First-principles data

PbFCl-type zirconium oxide sulfide ([110] axis strained uniaxially by +2%) was studied in PBEsol, where its cell length a equals 3.598 angstrom, its cell length c equals 6.292 angstrom, its volumetric mass density equals 5.681 g/cm3, its mean nearest-neighbour (NN) spacing equals 2.357 angstrom, its distance from sulfur to the closest atom in its first coordination shell equals 2.706 angstrom and its longest S–X distance (X = first-shell neighbor) equals 3.027 angstrom. Experimentally, unstrained ZrOS (phase not stated) has a density of 4.87 g/cm³.
Within PBE, rhombohedral ordered AlAs0.5Sb0.5 in R3m (+2% isotropic strain within the (11-20) plane) is found to have a cell length a of 4.284 angstrom, a cell length c of 21.17 angstrom, a volumetric mass density of 3.770 g/cm3, a mean nearest-neighbour (NN) spacing of 2.565 angstrom, a distance from arsenic to the closest atom in its first coordination shell of 2.521 angstrom and a longest As–X distance (X = first-shell neighbor) of 2.601 angstrom.
WPtSe4 in P3m1 was studied in r2SCAN+rVV10, where its cell length a equals 3.543 angstrom, its cell length c equals 11.99 angstrom, its volumetric mass density equals 8.854 g/cm3 and its mean nearest-neighbour (NN) spacing equals 2.526 angstrom.
AuTe2I in Pmma (-1.2% biaxial strain in the (001) plane) was studied in r2SCAN, where its cell length a equals 12.83 angstrom, its lattice parameter b equals 4.045 angstrom, its cell length c equals 4.866 angstrom, its volumetric mass density equals 7.615 g/cm3, its mean nearest-neighbour (NN) spacing equals 2.877 angstrom and its distance from iodine to the closest atom in its first coordination shell equals 3.392 angstrom. Measurements on AuTe2I (Pmma) find a = 12.579, b = 4.056, c = 4.741 Å (diffraction, on the paper's own axes).
LaY4N5 in R-3m was studied in PBE, where its cell length a equals 3.520 angstrom, its cell length c equals 43.33 angstrom, its volumetric mass density equals 6.049 g/cm3, its mean nearest-neighbour (NN) spacing equals 2.482 angstrom, its distance from lanthanum to the closest atom in its first coordination shell equals 2.585 angstrom and its longest La–X distance (X = first-shell neighbor) equals 2.585 angstrom.
GaAlN2 in Pmc21 was studied in PBE, where its cell length a equals 3.173 angstrom, its lattice parameter b equals 5.487 angstrom, its cell length c equals 5.142 angstrom, its volumetric mass density equals 4.626 g/cm3, its mean nearest-neighbour (NN) spacing equals 1.918 angstrom and its minimum nearest-neighbour distance for Ga equals 1.964 angstrom.
SmMn6Ge6 in P6/mmm was studied in PBE, where its cell length a equals 5.212 angstrom and its cell length c equals 8.160 angstrom.
Within PBEsol, rhombohedral ordered GaP0.875As0.125 in R3 (+2% isotropic strain within the (0001) plane) is found to have a cell length a of 9.641 angstrom, a cell length c of 11.45 angstrom, a volumetric mass density of 4.593 g/cm3, a mean nearest-neighbour (NN) spacing of 2.346 angstrom, a distance from phosphorus to the closest atom in its first coordination shell of 2.325 angstrom and a longest P–X distance (X = first-shell neighbor) of 2.451 angstrom.
Within PBEsol, trigonal CoNiRuSi6 in P3m1 ([1-100] axis strained uniaxially by -2%) is found to have a cell length a of 3.773 angstrom, a cell length c of 9.574 angstrom, a volumetric mass density of 5.372 g/cm3, a mean nearest-neighbour (NN) spacing of 2.304 angstrom, a distance from cobalt to the closest atom in its first coordination shell of 2.257 angstrom and a longest Co–X distance (X = first-shell neighbor) of 2.343 angstrom.
Within PBE, Y5VCu5 in Cmcm is found to have a cell length a of 3.856 angstrom, a lattice parameter b of 10.28 angstrom and a cell length c of 23.64 angstrom.
Within rVV10, trigonal Ge2Te5V2 in P-3m1 is found to have a cell length a of 4.124 angstrom, a cell length c of 16.61 angstrom, a volumetric mass density of 6.007 g/cm3, a mean nearest-neighbour (NN) spacing of 2.867 angstrom, a distance from vanadium to the closest atom in its first coordination shell of 2.744 angstrom and a longest V–X distance (X = first-shell neighbor) of 2.936 angstrom.
Within PBE, orthorhombic Si4Ti3V in Pmmm (+1.5% isotropic strain within the (010) plane) is found to have a cell length a of 3.587 angstrom, a lattice parameter b of 4.177 angstrom, a cell length c of 7.672 angstrom, a volumetric mass density of 4.433 g/cm3, a mean nearest-neighbour (NN) spacing of 2.613 angstrom and a distance from vanadium to the closest atom in its first coordination shell of 2.597 angstrom.
InGa4As5 in I-4 was studied in r2SCAN, where its cell length a equals 9.092 angstrom, its cell length c equals 5.757 angstrom, its volumetric mass density equals 5.361 g/cm3 and its mean nearest-neighbour (NN) spacing equals 2.472 angstrom.
orthorhombic NiPd in Pmmn (FM) was studied in PBE, where its cell length a equals 2.703 angstrom, its lattice parameter b equals 3.643 angstrom, its cell length c equals 5.408 angstrom, its volumetric mass density equals 10.30 g/cm3 and its mean nearest-neighbour (NN) spacing equals 2.549 angstrom.
Within PBEsol, trigonal Co3Pd in P-3m1 ([0001] axis strained uniaxially by -1.5%) is found to have a cell length a of 2.570 angstrom, a cell length c of 32.19 angstrom, a volumetric mass density of 10.22 g/cm3, a mean nearest-neighbour (NN) spacing of 2.467 angstrom, a distance from cobalt to the closest atom in its first coordination shell of 2.395 angstrom and a longest Co–X distance (X = first-shell neighbor) of 2.595 angstrom.
Zr3Al3C5 in P63/mmc was studied in PBEsol, where its cell length a equals 3.335 angstrom, its cell length c equals 27.47 angstrom, its volumetric mass density equals 5.205 g/cm3, its mean nearest-neighbour (NN) spacing equals 2.137 angstrom, its distance from carbon to the closest atom in its first coordination shell equals 1.925 angstrom and its longest C–X distance (X = first-shell neighbor) equals 2.362 angstrom. Experiment gives it a = 3.347, c = 27.642 Å (powder, X-ray diffraction) and a density of 5.02 g/cm³ (ceramic).